We ran PET-MAD-S 1.6 (machine-learned potential) on Tl2PbBr4 in C2/m and found that its lowest optical phonon at the zone centre (negative if imaginary) is 25.48 cm⁻¹.

When V$_{2}$SSe$_{3}$ in Pmm2 (at the lattice parameters of Mo$_{2}$SSe$_{3}$) is calculated with EV93, the net magnetic moment is 0.3 μB/atom.

As measured, AuSn (P63/mmc) has a Poisson's ratio of 0.3 (δ, bulk specimen, resonance). We ran r2SCAN on δ-AuSn and found that its elastic constant C13 is 61.45 GPa, its elastic constant C33 is 156.7 GPa, its elastic constant C44 is 25.41 GPa, its Poisson's ratio (Hill average) is 0.378, its longitudinal speed of sound in a polycrystal is 3.194 km/s and its transverse speed of sound in a polycrystal is 1.415 km/s.

When SrGeH6 in Fm-3m is calculated with rev-vdW-DF2 (remark: without LO-TO splitting), the highest zone-center phonon frequency is 1850 cm-1.

We ran PET-OMAD-S+D3(BJ) (machine-learned potential) on Sc$_{4}$GaN$_{5}$ in I$\bar{4}$m2 and found that its shear modulus (Hill average) is 43.85 GPa, its Young's modulus (Hill average) is 120.1 GPa, its elastic constant C11 is 238.2 GPa, its elastic constant C12 is 86.52 GPa, its elastic constant C13 is 136.8 GPa and its elastic constant C33 is 184.7 GPa.

We ran optB88-vdW on NiIn4 in Im-3m and found that its bulk modulus is 50 GPa.

We ran r2SCAN+rVV10 on ZrTiWTe6 in P-31c and found that its formation energy is -0.6 eV/atom.

We ran r2SCAN+rVV10 on elemental bromine in Cmce and found that its theoretical smallest direct gap is 1.643 eV.

We ran PBEsol on Sr$_{2}$Au$_{6}$Sn in C2/m and found that its volume is 22 Å³/atom.

When La$_{2}$MnPt$_{3}$As$_{4}$ in P$\bar{4}$m2 (without spin polarization) is calculated with PBEsol, the volume is 19 Å³/atom.

When TaRuCoGa in F$\bar{4}$3m (+2% biaxial strain parallel to (111), zero out-of-plane strain) is calculated with PBEsol, the theoretical band gap is 0.0 eV.

When Fe$_{3}$CoPt$_{4}$ in C2/m is calculated with EAM (force field) (remark: without LO-TO splitting), the highest zone-center phonon frequency is 237 cm-1.

We ran r2SCAN on T′-La2CuO4 in I4/mmm (+3.6% shear strain between [100] and [001]) and found that its density of states within about 0.2 eV of the Fermi level is 0.107 states/eV per atom, its energy relative to the unstrained cell is 2.727 meV/atom and its shear stress is 1.695 GPa.

When orthorhombic MnCoSi in Pnma (+3% biaxial strain in the (001) plane) is calculated with PBEsol, the net magnetic moment is 1.1 μB/atom.

When Gd$_{2}$AgZn in P4/mmm (+1% (001) biaxial strain) is calculated with PBEsol, the strain normal to the (001) plane is -1.224 %.

When BaSrCl$_{4}$ in P4/mmm (+0.8% (110) biaxial strain) is calculated with PBEsol, the hole mass (harmonic mean over directions) is 1.068 m_e, the energy relative to the unstrained cell is 0.782 meV/atom and the mean in-plane stress, positive in tension is 0.559 GPa.

We ran LDA on SiPd$_{2}$ in I4/mmm (shear strain of +3.38% between the [100] and [001] directions) (remark: doubtful) and found that its mean Fermi velocity is 7.642 10⁵ m/s.

We ran PET-OMat-S (machine-learned potential) on SrMg$_{3}$SnN$_{4}$ in Cm and found that its formation energy is -0.6 eV/atom.

We ran AM05 on AgPd$_{5}$AlGa in I4mm (at the lattice parameters of MgPd$_{5}$AlGa) and found that its theoretical band gap is 0.0 eV.

When Ca$_{4}$Bi$_{4}$O$_{8}$IBr$_{3}$ in Cm (-0.5% (010) biaxial strain) is calculated with r2SCAN, the lattice constant a is 11.32 Å, the lattice constant b is 11.25 Å, the lattice constant c is 6.947 Å, the density is 6.106 g/cm³, the mean distance to the nearest neighbour is 2.480 Å and the shortest distance from Ca to its first shell of neighbours is 2.318 Å.

When Sr2FeAsO6 in I4/m (spins alternating (001) planes) is calculated with PBEsol, the theoretical band gap is 0.4 eV.

We ran r2SCAN on Li$_{3}$GdSb$_{2}$ in P$\bar{3}$m1 (at the lattice parameters of Li$_{3}$AcSb$_{2}$) and found that its net magnetic moment is 1.2 μB/atom.

When Fe$_{2}$Rh$_{5}$Pt in I4/mmm (-1.5% (001) biaxial strain) is calculated with r2SCAN, the strain normal to the (001) plane is 1.715 %.

When Zn6SSeTe4 in Cm, #8 is calculated with PBEsol, the shear modulus (Hill average) is 17.14 GPa, the Young's modulus (Hill average) is 44.25 GPa, the Poisson's ratio (Hill average) is 0.291, the longitudinal speed of sound in a polycrystal is 3.289 km/s and the transverse speed of sound in a polycrystal is 1.785 km/s.

When lithium rubidium molybdate in P31c (at the lattice parameters of RbLiCrO$_{4}$) is calculated with RS-DDH, the theoretical smallest direct gap is 7.972 eV.

We ran r2SCAN on FeAl$_{5}$ in P$\bar{6}$2m (ferromagnetic order) (remark: doubtful) and found that its volume is 14 Å³/atom.

When InGeTe$_{4}$ in Cmc2$_{1}$ (P = 1.5 GPa) is calculated with HSE06, the theoretical band gap is 0.0 eV.

Experiment gives TaO2 (P42/mnm) a band gap of 0.3 eV (film, spectroscopic ellipsometry). We ran HSEsol on TaO2 in I41/a (+3% shear strain between [110] and [001]) (remark: doubtful: the k-points may have missed a band edge, or a crossing of bands) and found that its theoretical band gap is 1.3 eV.

We ran PET-MAD-S 1.6 (machine-learned potential) on SrH$_{2}$F$_{4}$ in Fddd and found that its formation energy is -2.8 eV/atom.

We ran HSE06 on ErNiO$_{2}$ in R$\bar{3}$m (remark: not the ground state) and found that its largest spin moment on one atom is 2.949 μB.

We ran PBEsol on AuZn2Ag in P4/mmm and found that its density of states within about 0.2 eV of the Fermi level is 0.238 states/eV per atom and its mean Fermi velocity is 13.05 10⁵ m/s.

When TlPb$_{2}$F$_{5}$ in I4/mmm is calculated with r2SCAN+rVV10, the theoretical band gap is 3.9 eV.